Simulation summary

formula	space group	case	theory	remark	result	observed
Lu2Sc2Ag3Al	P-4m2, No. 115	-	PBEsol	-	V/N 20.5 A^3/atom	-
FeAl2TiN4	P3m1, No. 156	-	r²SCAN	the magnetic order is undecided	net magnetic moment μ 0.00 Bohr magnetons per atom	-
Cs2HfMo3O12	R32, No. 155	-	r²SCAN+U	-	net magnetic moment μ 0.00 Bohr magnetons per atom	-
MgCd2ZnSb4	Pc, No. 7	temperature: 300	r²SCAN	-	lattice contribution to the thermal conductivity at room temperature, maximized over direction (Boltzmann equation, r2SCAN functional) 1.39 W/m·K; average LTC at room temperature excluding isotope scattering, from r2SCAN Boltzmann transport calculations 1.21 W/m·K; four-phonon contribution to the total scattering rate of heat-carrying phonons at room temperature (BTE, r2SCAN) 10.2 %; mean free path above which phonons carry half of the heat at room temperature (Boltzmann transport, r²SCAN) 85.5 nm; κ_ph,a (300 K, r2SCAN BTE) 1.12 W/m·K; κ_L along b at room temperature (r2SCAN, phonon BTE) 1.17 W/m·K	-
SnSe	Cmc21, No. 36	-	HSE06	-	theoretical smallest valence-to-conduction band separation at the same k-point 1.23 eV; mass per unit volume 5.90 g cm⁻³; formation energy with respect to competing phases 8 meV per atom	SnSe (orthorhombic (GeS-type, Pnma)): smallest direct gap = 1.07 eV (single crystal, 20 K, photoreflectance); SnSe (orthorhombic distorted rock salt, Pnma): density = 6.18 g/cm³ (300 K)
AlN	R-3c, No. 167	-	r²SCAN	-	net magnetic moment μ 0.00 Bohr magnetons per atom	-
Ti5NbC6	C2/m, No. 12	-	r²SCAN, from the optical spectrum	-	intraband plasma frequency 4.65 eV	-
SrGe7N10	Pc, No. 7	(100)-oriented surface	r²SCAN	may be polar	E_surf 1.68 J m-2	-
K2BiSc5Te10	C2/m, No. 12	temperature: 300, mass of: K, mass: 204.4	Boltzmann equation in PET-MAD, on a structure that the potential relaxed and DFT didn't, with K's mass set to 204.4	-	relative coherence contribution to the lattice thermal conductivity at room temperature (BTE, machine-learned potential, mass of one element modified) 16.83 %; four-phonon scattering fraction for heat-carrying phonons at room temperature (BTE, MLIP, one element's mass changed) 14.3 %; phonon MFP at 50% κ_L accumulation at room temperature from the MLIP-based BTE with the atomic mass of one element modified 11.1 nm; κ_lat(300 K) along the a axis from the BTE with MLIP force constants and mass substitution on one element 0.40 W/m·K; MLIP-based phonon thermal conductivity in the b direction at room temperature from Boltzmann transport theory with one element's mass artificially altered 1.18 W/m·K; phonon thermal conductivity in the c direction at room temperature from the Boltzmann transport equation using a machine-learned interatomic potential, with one element's mass altered 0.62 W/m·K	-
CdGeO3 perovskite	-	(121)-oriented surface	r²SCAN	-	E_surf 1.08 J m-2	-
cubic BP	-	-	the Wannier-Mott model (on r²SCAN's masses and permittivity)	by the Wannier-Mott model	theoretical binding energy of the exciton associated with the optical gap 0.03 eV	-
Mg2Zn3O8H8Br4Cl2	P-1	-	r²SCAN+rVV10 with independent particles and HSE06's gap, where absorption reaches 1 per μm	by direct transitions alone, 0.38 eV above the indirect gap	optical absorption edge taken at α = 1 μm⁻¹ 3.22 eV	-